La2NiSnO6 (Fm-3m), at 10 GPa by hybrid DFT (HSE06) -> maximum local spin moment 1.676 μB
rhombohedral In$_{3}$V$_{2}$As$_{3}$ (R32) by PET-OMat-S (machine-learned potential) -> formation energy per atom 0.20 eV/atom
monoclinic TiVO$_{4}$ (C2/c) by DFT (PBE) -> N(E) within ~0.4 eV of E$_{F}$ 0.358 states/eV per atom, spin polarisation in the vicinity of the Fermi level 86.77 %, maximum local spin moment 0.898 μB
tetragonal NaNb$_{4}$O$_{5}$F (P4/mmm) by DFT (r2SCAN) -> lattice constant a 4.154 Å, length of lattice vector c 8.237 Å, ρ 5.767 g/cm^3, mean distance to the closest neighbouring atom 2.158 Å, minimum first-shell distance around F 2.137 Å, distance from F to its farthest first-shell neighbor 2.137 Å
413 MAX phase Ti$_{4}$AlN$_{3}$ by DFT (PBEsol) -> average volume per atom 11.1 Å³ per atom [measured: volume = 11.33 Å³/atom (diffraction)]
rhombohedral TaMnB$_{4}$ (R3m) by DFT (PBE) -> N(E) within ~0.2 eV of E$_{F}$ 0.402 states/eV per atom, spin polarisation in the vicinity of the Fermi level 15.20 %, maximum local spin moment 1.445 μB
rhombohedral HgZn$_{4}$S$_{4}$Se (R3m) by DFT (PBEsol) -> formation energy per atom -0.63 eV/atom
SnSiC2 (P63mc) by DFT (PBEsol) -> hole eff. mass (directional harmonic avg.) 0.466 m0